DFT results

compound; space group; theory; remark; result; experimental value
cadmium selenate; Pmn2_1; r2SCAN meta-GGA; -; "high-frequency dielectric constant ε∞ 3.30; ionic dielectric constant 4.78; real part of the refractive index 1.82; linear birefringence 0.010; below-bandgap Fresnel reflectance 0.084; optical polarizability 8.40 Å³ per formula unit"; -
Ba2PbB6O12; R-3c; HSE06 hybrid DFT; -; "high-frequency dielectric constant ε∞ 2.85; real part of the refractive index 1.69; linear birefringence 0.108; below-bandgap Fresnel reflectance 0.066; optical polarizability 25.6 Å³ per formula unit"; -
niobium oxytrifluoride; Cmcm; HSE06 hybrid DFT; -; "high-frequency dielectric constant ε∞ 3.21; real part of the refractive index 1.79; linear birefringence 0.311; below-bandgap Fresnel reflectance 0.081; optical polarizability 6.49 Å³ per formula unit"; -
NiFe2(PO4)2; P2_1/c; HSE06 hybrid DFT; -; "high-frequency dielectric constant ε∞ 3.06; real part of the refractive index 1.75; linear birefringence 0.081; below-bandgap Fresnel reflectance 0.074; optical polarizability 14.4 Å³ per formula unit"; -
manganese tungstate; P2/c; r²SCAN+U and HSE06; -; "high-frequency dielectric constant ε∞ 4.71; ionic dielectric constant 10.4; real part of the refractive index 2.17; linear birefringence 0.144; below-bandgap Fresnel reflectance 0.136; optical polarizability 9.19 Å³ per formula unit"; electronic permittivity = 5.48 (monoclinic wolframite-type, single crystal, along b, 10 K, polarized infrared reflectivity), refractive index = 2.22 (huebnerite, at 589 nm), size of the birefringence = 0.13 (hübnerite, single crystal, at 589 nm)
SrMnGe2O6; C2/c; HSE06 hybrid DFT; -; "high-frequency dielectric constant ε∞ 3.28; real part of the refractive index 1.81; linear birefringence 0.040; below-bandgap Fresnel reflectance 0.083; optical polarizability 13.5 Å³ per formula unit"; -
Ba4Ti3O10; I4/mmm; r2SCAN meta-GGA; has imaginary modes; "high-frequency dielectric constant ε∞ 5.36; real part of the refractive index 2.32; linear birefringence 0.049; below-bandgap Fresnel reflectance 0.158; optical polarizability 33.2 Å³ per formula unit; highest polar longitudinal optical phonon frequency 652 cm-1"; -
warwickite MgScO(BO3); -; HSE06 hybrid DFT; -; "high-frequency dielectric constant ε∞ 3.13; real part of the refractive index 1.77; linear birefringence 0.023; below-bandgap Fresnel reflectance 0.077; optical polarizability 7.09 Å³ per formula unit"; -
Ba3Tb2O5Cl2; I4/mmm; HSE06 hybrid DFT; -; "high-frequency dielectric constant ε∞ 3.49; real part of the refractive index 1.87; linear birefringence 0.016; below-bandgap Fresnel reflectance 0.092; optical polarizability 26.7 Å³ per formula unit"; -
BaPdF4; I4/mcm; r2SCAN meta-GGA; -; "high-frequency dielectric constant ε∞ 2.62; ionic dielectric constant 3.63; real part of the refractive index 1.62; linear birefringence 0.038; below-bandgap Fresnel reflectance 0.056; optical polarizability 8.70 Å³ per formula unit"; -
Ba2ScWO6; R-3m; HSE06 hybrid DFT; -; "high-frequency dielectric constant ε∞ 5.95; real part of the refractive index 2.44; linear birefringence 0.092; below-bandgap Fresnel reflectance 0.175; optical polarizability 20.5 Å³ per formula unit"; -
Cs2Pt3S4; Fmmm; r²SCAN and r²SCAN+rVV10; -; "high-frequency dielectric constant ε∞ 5.88; ionic dielectric constant 2.57; real part of the refractive index 2.42; linear birefringence 0.565; below-bandgap Fresnel reflectance 0.173; optical polarizability 34.9 Å³ per formula unit"; -
NaIO3; Pnma; r2SCAN meta-GGA; -; "high-frequency dielectric constant ε∞ 3.21; ionic dielectric constant 8.38; real part of the refractive index 1.79; linear birefringence 0.169; below-bandgap Fresnel reflectance 0.080; optical polarizability 7.48 Å³ per formula unit"; refractive index = 1.74 (orthorhombic, at 589 nm, greatest principal value)
Sr6GeO8; Fm-3m; r2SCAN meta-GGA; -; "high-frequency dielectric constant ε∞ 3.42; ionic dielectric constant 10.8; real part of the refractive index 1.85; linear birefringence 0.000; below-bandgap Fresnel reflectance 0.089; optical polarizability 26.8 Å³ per formula unit"; -
Mg2FeSbO6; R3; HSE06 hybrid DFT; -; "high-frequency dielectric constant ε∞ 3.97; real part of the refractive index 1.99; linear birefringence 0.008; below-bandgap Fresnel reflectance 0.110; optical polarizability 12.5 Å³ per formula unit"; -
zinc selenide; R3m; HSE06 hybrid DFT; -; "high-frequency dielectric constant ε∞ 5.99; real part of the refractive index 2.45; linear birefringence 0.014; below-bandgap Fresnel reflectance 0.176; optical polarizability 6.78 Å³ per formula unit"; "ZnSe (F-43m): refractive index = 2.4 (mean value); ZnSe (phase not stated): electronic permittivity = 5.9 (optical dielectric constant)"